Simulation summary

Crystal; Symmetry; Functional; Atomic volume [Å^3/atom]; experiment
4H-SiC; -; GGA-PBEsol; 10.4; SiC (R3m): volume 10.33 Å³/atom (diffraction)
CuCo5; C2/m; GGA-PBEsol; 10.5; -